Cs2PbBr6 in Fm-3m | DFT-LDA | calculated bandgap: 0.52 eV
Rb2MnCl5Br in I4mm | DFT (PBEsol) | polycrystalline shear modulus in the Voigt-Reuss-Hill approximation: 7.48 GPa | E_Hill: 18.94 GPa | c11: 24.62 GPa | c12: 6.35 GPa | c13: 9.85 GPa | c33: 20.00 GPa
MgBaC₂O₆ in R-3 | HSEsol (remark: doubtful) | directionally averaged hole effective mass (harmonic mean): 2.026 m₀
cesium potassium bromide CsK₂Br₃ in Immm | r2SCAN meta-GGA | softest optical mode frequency at q = 0 (negative if unstable): 41.77 cm⁻¹ | average high-frequency dielectric constant: 2.449 | polarization-averaged long-wavelength refractive index: 1.565
chalcopyrite MgSiAs₂, -1.5% biaxial strain in the (001) plane | r2SCAN meta-GGA | calculated bandgap: 1.67 eV; vs expt.: unstrained MgSiAs2 (I-42d): band gap = 1.83 eV
zirconium aluminum boride Zr₄AlB₇ in P-6m2 | r2SCAN meta-GGA | density: 5.767 g/cm³ | mean nearest-neighbour distance: 2.084 Å | lattice parameter a: 6.586 Å | lattice constant c: 3.585 Å | mean nearest-neighbour (NN) distance of boron for a coordination number of 3: 1.881 Å | mean nearest-neighbour (NN) distance of aluminum for a coordination number of 3: 2.050 Å
SnCa₄GeP₄ in Cm | PET-MAD-S 1.6 (machine-learned potential) | max. Γ phonon freq. (computed cell): 311.3 cm⁻¹
chalcopyrite ZnSiP2 in I-42d, +1% biaxial strain in the (001) plane | HSE06 hybrid DFT | calculated bandgap: 1.89 eV; vs expt.: unstrained ZnSiP2 (chalcopyrite, I-42d): band gap = 2.07 eV
Li₂GeMoN₄ in I-4 | MACE-MPA-0 (machine-learned potential) | c44: 62.86 GPa | Poisson's ratio (Voigt–Reuss–Hill average): 0.268 | longitudinal sound velocity vl (polycrystalline): 5.718 km/s | vt (polycrystal): 3.219 km/s | Debye temperature derived from elastic moduli: 460.5 K
intermetallic PdRh₂Pt in I-4m2 | DFT (PBEsol) | c13: 211.2 GPa | c33: 389.9 GPa | c44: 138.2 GPa | directionally averaged bare plasma frequency: 6.744 eV | free-carrier plasma energy in the ab plane: 7.342 eV | Drude ħω_p (c-axis component): 5.352 eV
L12 Pt₃Hf in Pm-3m | BEEF-vdW (remark: without LO-TO splitting) | highest Γ-point phonon frequency: 158 cm⁻¹
intermetallic CrGa₂ in P6/mmm | HSE06 hybrid DFT | calculated bandgap: 0.00 eV